Computed values

1. Ra₂HIO₆ (Cm): HSE06 calculated least direct gap 4.10 eV, calculated band gap with spin-orbit coupling 4.11 eV, calculated least direct gap with spin-orbit coupling 4.11 eV
2. GeVTe₃ (P1̄): HSE06 calculated least direct gap 0.90 eV
3. TlHg₂MnCl₈ (P1̄): HSE06 calculated least direct gap 2.26 eV, calculated band gap with spin-orbit coupling 2.25 eV
4. LaSc(AsO₄)₂ (P3̄m1): r2SCAN calculated least direct gap 4.39 eV
5. Rb₃MgCd₂F₉ (P3̄m1): r2SCAN calculated least direct gap 5.16 eV
6. C₈H₁₄K₂O₁₂ (P2₁/c): HSE06 calculated least direct gap 6.22 eV, calculated band gap with spin-orbit coupling 6.16 eV
7. Sr₂PdIrO₆ (C2/m): r2SCAN calculated least direct gap 0.58 eV, calculated band gap with spin-orbit coupling 0.41 eV
8. C₁₈H₄F₁₀N₂O (P1): HSE06 calculated least direct gap 2.46 eV, calculated band gap with spin-orbit coupling 2.43 eV
9. CsAlF₄·2H₂O (C2/c): HSE06 calculated least direct gap 8.68 eV, calculated band gap with spin-orbit coupling 8.64 eV
10. CsIrCl₆ (R3̄m): HSE06 calculated least direct gap 0.93 eV
11. NaBiO₂ (P2/c): r2SCAN calculated least direct gap 1.93 eV, calculated band gap with spin-orbit coupling 1.79 eV
12. BaBi2Al4O12 (I4/m): HSE06 calculated least direct gap 3.34 eV, calculated band gap with spin-orbit coupling 3.38 eV, calculated least direct gap with spin-orbit coupling 3.38 eV
13. SbAs (P2₁3): HSE06 calculated least direct gap 0.89 eV, calculated band gap with spin-orbit coupling 0.80 eV, calculated least direct gap with spin-orbit coupling 0.86 eV; vs experiment: SbAs (R3m): band gap 0 eV (metallic, no gap)
14. C12H10N6 (P-1): r²SCAN+rVV10 calculated least direct gap 2.05 eV
15. Ra3P2S8 (P-3m1): HSE06 calculated least direct gap 3.12 eV, calculated band gap with spin-orbit coupling 3.12 eV, calculated least direct gap with spin-orbit coupling 3.12 eV
16. Ti₂PS₁₀ (P2₁2₁2): HSE06 calculated least direct gap 1.78 eV, calculated band gap with spin-orbit coupling 1.72 eV
17. Cs₃CaCd₂F₉ (P3̄m1): HSE06 calculated least direct gap 6.58 eV, calculated band gap with spin-orbit coupling 6.57 eV
18. Rb₂FeI₄ (P2₁): HSE06 calculated least direct gap 3.32 eV, calculated band gap with spin-orbit coupling 3.18 eV
19. C8H18N4O5 (C2): HSE06 calculated least direct gap 5.35 eV, calculated band gap with spin-orbit coupling 5.20 eV
20. CuIn₅Te₈ (P4̄2m): HSE06 calculated least direct gap 1.09 eV, calculated band gap with spin-orbit coupling 0.86 eV, calculated least direct gap with spin-orbit coupling 0.86 eV; vs experiment: CuIn5Te8 (alloy, I-42m): band gap 0.94 eV (UV-vis absorption)
21. CsCu₃O₂ (P3̄m1): HSE06 calculated least direct gap 2.94 eV, calculated band gap with spin-orbit coupling 2.77 eV
22. NaPbMnBr₅ (C2/c): HSE06 calculated least direct gap 4.10 eV, calculated band gap with spin-orbit coupling 3.39 eV
23. TlAcCl (R3̄m): HSE06 calculated least direct gap 1.08 eV, calculated band gap with spin-orbit coupling 0.76 eV, calculated least direct gap with spin-orbit coupling 0.78 eV
24. Ca₁₁Al₁₄O₃₂ (C2): HSE06 calculated least direct gap 4.90 eV, calculated band gap with spin-orbit coupling 4.90 eV